Within r2SCAN0, Cs₂Ag₂TiS₄ [P4₂/mcm, #132] is found to have a theoretical bandgap energy of 3.3 eV. In the lab, it shows a band gap of 2.44 eV (optical absorption). ZnAl2O4 spinel [Fd-3m] was studied in PBE0, where its theoretical bandgap energy equals 6.7 eV. Within DFT-HSE06, Cd12Ge17B8O58 [P-4] (on the r2SCAN structure) is found to have a theoretical bandgap energy of 3.8 eV. As measured, Cd12Ge17B8O58 (phase not stated) has a band gap of 4.27 eV (powder). Within CAM-B3LYP, fluorite CeO₂ (r2SCAN-optimized structure) is found to have a theoretical bandgap energy of 6.6 eV. Experiment gives it an optical gap of 3.25 eV (from O 2p to Ce 4f states, at an unstated temperature, by diffuse reflectance). BiSeI [Pnma] (on the r2SCAN+rVV10 structure) was studied in TASK, where its theoretical bandgap energy equals 2.4 eV. Measurements on it find an optical gap of 1.32 eV (light polarised E perpendicular to c). SrGa2S4 [Fddd] was studied in vdW-DF-cx, where its theoretical bandgap energy equals 2.8 eV. Experimentally, it has a band gap of 4.4 eV (orthorhombic). Within HSE06+D3, Ba₃Tb₂P₄S₁₆ [Pbcn, #60] (remark: 4f levels left out) is found to have a theoretical bandgap energy of 3.4 eV. cubic SrF₂ was studied in r2SCAN+rVV10, where its theoretical bandgap energy equals 7.5 eV. Sr₂Nb₂O₇ [Cmc2₁, #36] was studied in RPBE, where its theoretical bandgap energy equals 2.9 eV. In the lab, it shows a band gap of 3.9 eV (layered perovskite). xenotime TbPO₄ was studied in DFT-HSE06 (remark: 4f levels left out), where its theoretical bandgap energy equals 7.9 eV. EuZnGeS₄ [Fddd, #70] was studied in DFT-PBE, where its theoretical bandgap energy equals 0.0 eV. Experiment gives EuZnGeS4 (orthorhombic, Fdd2) a band gap of 2.26 eV (single crystal). Within HSE06 with spin-orbit coupling, Tl₄CdI₆ [P4/mnc, #128] (geometry optimized at the r²SCAN+rVV10 level) is found to have a theoretical bandgap energy of 2.2 eV. In the lab, it shows a band gap of 2.8 eV (direct). jalpaite Ag₃CuS₂ (r2SCAN-optimized structure) was studied in an optimally tuned hybrid with spin-orbit coupling, where its theoretical bandgap energy equals 0.9 eV. Experimentally, it has a band gap of 1.05 eV (tetragonal, 298 K, direct, approximate value). Ba2GdInSe5 [Cmc21] (on the r2SCAN+rVV10 structure) was studied in PBE0, where its theoretical bandgap energy equals 2.7 eV. Measurements on it find a band gap of 2.24 eV (diffuse reflectance). dimorphite (As₄S₃) was studied in revPBE+D3, where its theoretical bandgap energy equals 1.4 eV. BaLa₂In₂Se₇ [Pbam, #55] (geometry optimized at the r²SCAN+rVV10 level) was studied in PBE0, where its theoretical bandgap energy equals 2.2 eV. Within r2SCANh, stolzite (PbWO₄) is found to have a theoretical bandgap energy of 4.4 eV. In the lab, it shows a band gap of 3.9 eV (scheelite). vacancy-ordered double perovskite Rb₂TeBr₆ [Fm3̄m, #225] was studied in LAK, where its theoretical bandgap energy equals 2.1 eV. Experiment gives it an optical gap of 2.07 eV (powder, UV-visible absorption edge). Within DFT-HSE06, Ag3PO4 [P-43n] (on the r2SCAN structure) is found to have a theoretical bandgap energy of 1.8 eV. Dy₃Ga₅O₁₂ [Ia3̄d, #230] was studied in HSEsol (remark: 4f levels left out), where its theoretical bandgap energy equals 5.4 eV. Ag₈GeS₆ [Pna2₁, #33] was studied in HSE06+D3, where its theoretical bandgap energy equals 1.5 eV. Measurements on Ag8GeS6 (Pna21) find a band gap of 1.4 eV (single crystal). SbSBr [Pnma] (on the r2SCAN+rVV10 structure) was studied in G0W0@HSE06, where its theoretical bandgap energy equals 2.8 eV. Measurements on it find a band gap of 2.22 eV. Within optB88-vdW, chalcopyrite AgAlS₂ is found to have a theoretical bandgap energy of 1.9 eV. In the lab, AgAlS2 (I-42d) shows a band gap of 3.13 eV (chalcopyrite). Within HSE06, corrected for spin-orbit coupling, monoclinic WO3 [P21/c] is found to have a theoretical bandgap energy of 2.6 eV. Experimentally, it has a band gap of 2.7 eV.